[r²SCAN] BiKO2 (space group C2/c, #15): volume per atom = 19.1 A^3/atom; vs experimental value: volume 18.92 Å³/atom (diffraction)
[r²SCAN] B11 AuTi: lattice parameter a = 3.323 Å, lattice parameter c = 6.097 Å; vs experimental value: a = 3.335, c = 6.028 Å
[PET-OMAD-S (machine-learned potential)] ZrHf3Si8 (space group Cm, #8): formation energy per atom = -0.69 eV/atom
[r²SCAN] Al3LaSi (space group I4mm, #107), substitutional germanium on the aluminum site (GeAl) (5-fold site), site fraction 1/15: DOS within ~0.4 eV of EF = 0.415 states/eV per atom
[WC] SnZr2 (110) surface (space group I4/mmm, #139), 13.1 Å thin film: DOS within ~0.2 eV of EF = 1.266 states/eV per atom
[r²SCAN] Ga4NP2As (010) surface (space group Cm, #8), 7.4 Å thin film: surface energy per unit area = 0.70 J m-2
[r²SCAN+rVV10] In2GaBSb4 (space group Pm) (remark: doubtful: it includes the strain energy of another functional's geometry): enthalpy of mixing ΔH_mix from the P3m1 end members InBSb2 and InGaSb2 = 0.949 meV/atom
[HSE06] Au3SnBi3 (space group R-3), (10-11) surface, 13.6 Å film: work function φ = 4.06 eV
[BLYP] PdMoTiHf (110) surface (space group P4mm, #99), 9.1 Å thin film: work function φ = 3.94 eV
[PBEsol] VPbO3Cl (001) surface (space group Pnma, #62), 10.7 Å thin film: calculated VBM–CBM gap = 1.79 eV; vs experimental value: bulk VPbO3Cl (Pnma): band gap 2.25 eV (powder, diffuse reflectance)
[r²SCAN] Al3Ga2P3Sb2 (space group Imm2, #44), neutral antisite phosphorus on the gallium sublattice (PGa), relative to the pure elements, supercell of 30 atoms: E_f = 2.56 eV
[SCAN+rVV10] CdSr2O3 (space group P-3m1, #164) (remark: doubtful: it includes the strain energy of another functional's geometry): formation energy per atom = -2.48 eV/atom